Simulation summary

| formula | symmetry | method | B_0 [GPa] | experimental value |
|---|---|---|---|---|
| Li-Pt-Zn compound LiPt₂Zn | Fm-3m | r2SCAN | 162 | - |
| Al₂CaMgN₆Si₂ | Pc | r2SCAN | 186 | - |
| Li₃Cd₂₈VSe₃₂ (lithium cadmium vanadium selenide) | R3 | r2SCAN+rVV10 | 46 | - |
| Ni-Cu-Ga-Al compound Ni₁₆CuGa₇Al₈ | Cmm2 | r2SCAN | 178 | - |
| Zr4C2O3 | R-3m | r2SCAN | 211 | - |
| YZrWOs3 | P63mc | r2SCAN | 236 | - |
| MnCoRuSn | F-43m | r2SCAN | 167 | - |
| La-Th-Au-Bi compound La₄ThAu₂Bi | I4/mcm | r2SCAN+rVV10 | 59 | - |
| iron(II) thiocyanate | C2/m | r2SCAN+rVV10 | 26 | - |
| Hf₂Ti₂C₃ (hafnium titanium carbide) | C2/m | r2SCAN | 193 | - |
| Al₃Au₁₆Be₁₂Cd₂Cu₂Ir₁₀ | Cm | r2SCAN | 173 | - |
| Zr₁₃Nb₃N₁₆ (zirconium niobium nitride) | P-6m2 | r2SCAN | 269 | - |
| Bi₇Se₁₁ (bismuth selenide) | R-3m | r2SCAN+rVV10 | 35 | - |
| Al₃As₂CuSe₂ | P-4m2 | r2SCAN | 74 | - |
| CuNi₁₂RbSb₂Zn₉ | P4/mmm | r2SCAN | 87 | - |
| rhombohedral bismuth ferrite | R3c | r2SCAN+U | 112 | bulk modulus 100 GPa (powder, synchrotron XRD in a diamond anvil cell at room temperature) |